* AlB2-type vanadium diboride: DFT-PBEsol elastic constant C33 515.5 GPa, elastic constant C44 243.1 GPa, highest zone-centre vibration of the computed cell 939.8 cm⁻¹, Poisson's ratio (Hill average) 0.166, longitudinal speed of sound in a polycrystal 11.07 km/s, transverse speed of sound in a polycrystal 7.004 km/s
* tetragonal BaIr2P2 (I4/mmm): DFT-PBEsol elastic constant C33 128.0 GPa, elastic constant C44 31.10 GPa, Poisson's ratio (Hill average) 0.283, longitudinal speed of sound in a polycrystal 4.307 km/s, transverse speed of sound in a polycrystal 2.369 km/s, elastic Debye temperature 292.4 K [lab value: Debye temperature 292 K (ThCr2Si2-type tetragonal, ceramic, calorimetric, low-temperature specific heat)]
* hexagonal Zr3MoN4 (P-6m2): DFT-PBEsol elastic constant C33 498.0 GPa, elastic constant C44 96.80 GPa, Poisson's ratio (Hill average) 0.317, longitudinal speed of sound in a polycrystal 7.462 km/s, transverse speed of sound in a polycrystal 3.861 km/s, elastic Debye temperature 574.7 K
* Ga2PSb (P3m1): DFT-PBEsol elastic constant C33 144.7 GPa, elastic constant C44 29.75 GPa, Poisson's ratio (Hill average) 0.257, Vickers hardness (empirical estimate) 5.511 GPa, longitudinal speed of sound in a polycrystal 4.716 km/s, transverse speed of sound in a polycrystal 2.697 km/s
* rhombohedral K4BeSb2 (R-3m): DFT-PBEsol elastic constant C33 37.44 GPa, elastic constant C44 2.64 GPa, Poisson's ratio (Hill average) 0.329, longitudinal speed of sound in a polycrystal 2.956 km/s, transverse speed of sound in a polycrystal 1.493 km/s, elastic Debye temperature 146.3 K
* ferroelectric LiNbO3 (R3c), at 4 GPa: DFT-PBEsol elastic constant C33 256.3 GPa, elastic constant C44 70.98 GPa, Poisson's ratio (Hill average) 0.270, longitudinal speed of sound in a polycrystal 6.959 km/s, transverse speed of sound in a polycrystal 3.908 km/s, elastic Debye temperature 597.4 K [lab value: LiNbO3 (R3c) at ambient pressure: C33 245 GPa (single crystal), Poisson's ratio 0.25, longitudinal speed of sound 7.4 km/s, transverse speed of sound 3600 m/s (single crystal, quasi-shear wave, about 5 deg from Z axis in Y-Z plane); LiNbO3 (hexagonal, R3c) at ambient pressure: Debye temperature 560 K (single crystal); LiNbO3 (trigonal, R3c) at ambient pressure: C44 60 GPa (298 K)]
* rhombohedral AgHF2 (silver hydrogen fluoride) (R-3m): DFT-PBEsol elastic constant C33 71.89 GPa, elastic constant C44 3.49 GPa, Poisson's ratio (Hill average) 0.468, longitudinal speed of sound in a polycrystal 3.365 km/s
* 3R delafossite YCuO2: DFT-PBEsol elastic constant C33 290.5 GPa, elastic constant C44 13.56 GPa, Poisson's ratio (Hill average) 0.376
* geikielite (magnesium metatitanate) (R-3): DFT-PBEsol elastic constant C33 270.7 GPa, elastic constant C44 82.36 GPa, Poisson's ratio (Hill average) 0.281, longitudinal speed of sound in a polycrystal 8.686 km/s, transverse speed of sound in a polycrystal 4.795 km/s, elastic Debye temperature 733.5 K [lab value: longitudinal speed of sound 8.38 km/s (ilmenite structure, polycrystal), transverse speed of sound 4.49 km/s (ilmenite structure, polycrystal), Debye temperature 687 K (from elastic constants, from the density and sound velocities measured by Liebermann)]
* hexagonal HfWN2 (P-6m2): DFT-r2SCAN elastic constant C33 631.9 GPa, elastic constant C44 194.2 GPa, Poisson's ratio (Hill average) 0.228, longitudinal speed of sound in a polycrystal 6.333 km/s, transverse speed of sound in a polycrystal 3.759 km/s, elastic Debye temperature 558.0 K
* hcp magnesium metal (P63/mmc): DFT-PBEsol elastic constant C33 69.80 GPa, elastic constant C44 19.03 GPa, Drude plasma energy (mean over directions) 7.739 eV, Drude plasma energy (in the basal plane) 7.571 eV, Drude plasma energy (along c) 8.064 eV, resistivity times mean free path, ρλ (mean over directions) 9.478 10⁻¹⁶ Ω m² [lab value: C33 61.7 GPa (hcp, single crystal, 298 K), C44 16.4 GPa (single crystal, 298 K)]
* rhombohedral BeZnSeTe (R3m): DFT-PBEsol elastic constant C33 127.2 GPa, elastic constant C44 29.97 GPa, Poisson's ratio (Hill average) 0.269, longitudinal speed of sound in a polycrystal 4.552 km/s, transverse speed of sound in a polycrystal 2.558 km/s, elastic Debye temperature 301.6 K
* CuAu-ordered GaAlN2 (P-4m2): DFT-PBEsol elastic constant C33 275.0 GPa, elastic constant C44 162.0 GPa, Poisson's ratio (Hill average) 0.261, Vickers hardness (empirical estimate) 16.79 GPa, longitudinal speed of sound in a polycrystal 8.524 km/s, transverse speed of sound in a polycrystal 4.845 km/s
* rhombohedral GaBAsSb (R3m), biaxial ε∥ = +2.4%, (0001) plane: DFT-PBEsol elastic constant C33 175.3 GPa, elastic constant C44 48.71 GPa, energy relative to the unstrained cell 12.83 meV/atom, mean in-plane stress, positive in tension 4.263 GPa, Poisson's ratio (Hill average) 0.187, longitudinal speed of sound in a polycrystal 5.109 km/s
* tetragonal Al3BN2P2 (P-4m2), uniaxial strain ∥ [001]: +0.8%: DFT-PBEsol elastic constant C33 216.3 GPa, elastic constant C44 121.1 GPa, energy relative to the unstrained cell 0.344 meV/atom, uniaxial stress, positive in tension 1.111 GPa, Poisson's ratio (Hill average) 0.243, longitudinal speed of sound in a polycrystal 9.682 km/s
* rhombohedral NaTaN2 (R-3m): DFT-PBEsol elastic constant C33 202.8 GPa, elastic constant C44 54.42 GPa, Poisson's ratio (Hill average) 0.214, longitudinal speed of sound in a polycrystal 5.855 km/s, transverse speed of sound in a polycrystal 3.533 km/s, elastic Debye temperature 510.6 K
* HfGeO4 (I41/a): DFT-PBEsol elastic constant C33 348.9 GPa, elastic constant C44 80.82 GPa, Poisson's ratio (Hill average) 0.315, longitudinal speed of sound in a polycrystal 6.567 km/s, transverse speed of sound in a polycrystal 3.412 km/s, elastic Debye temperature 524.2 K
* tetragonal Ti2NbAl5 (P4/mmm): DFT-PBEsol elastic constant C33 219.2 GPa, elastic constant C44 101.6 GPa, Poisson's ratio (Hill average) 0.227, longitudinal speed of sound in a polycrystal 7.378 km/s, transverse speed of sound in a polycrystal 4.383 km/s, elastic Debye temperature 576.5 K
* trigonal Hf2VN3 (P-3m1): DFT-PBEsol (remark: doubtful) elastic constant C33 460.2 GPa, elastic constant C44 213.4 GPa, Drude plasma energy (mean over directions) 5.827 eV, Drude plasma energy (in the basal plane) 5.825 eV, Drude plasma energy (along c) 5.830 eV, resistivity times mean free path, ρλ (mean over directions) 8.362 10⁻¹⁶ Ω m²
* 2H-tin(IV) sulfide, external pressure of 4.5 GPa: PBE+D3(BJ) elastic constant C33 74.15 GPa, elastic constant C44 24.39 GPa, Poisson's ratio (Hill average) 0.287 [lab value: SnS2 (2H (also labelled 1T), trigonal berndtite, P-3m1) at ambient pressure: C33 39 GPa (single crystal, 295 K, rho*v_L^2 from time-domain Brillouin scattering velocity)]
* Cd3SnS4 (P4/mmm): DFT-PBEsol elastic constant C33 145.6 GPa, elastic constant C44 28.31 GPa, Poisson's ratio (Hill average) 0.305, longitudinal speed of sound in a polycrystal 4.558 km/s, transverse speed of sound in a polycrystal 2.416 km/s, elastic Debye temperature 293.0 K
* tetragonal Nb3Al5 (P4/mmm): DFT-r2SCAN elastic constant C33 214.3 GPa, elastic constant C44 106.8 GPa, Poisson's ratio (Hill average) 0.292
* tetragonal InGa2AlAs4 (P-42m): DFT-PBEsol elastic constant C33 101.7 GPa, elastic constant C44 47.10 GPa, Poisson's ratio (Hill average) 0.266, Vickers hardness (empirical estimate) 5.535 GPa, longitudinal speed of sound in a polycrystal 4.788 km/s, transverse speed of sound in a polycrystal 2.704 km/s
* rhombohedral LiAsF6 (lithium hexafluoroarsenate) (R-3): DFT-PBEsol elastic constant C33 56.88 GPa, elastic constant C44 20.96 GPa, longitudinal speed of sound in a polycrystal 3.514 km/s, transverse speed of sound in a polycrystal 2.279 km/s, elastic Debye temperature 325.5 K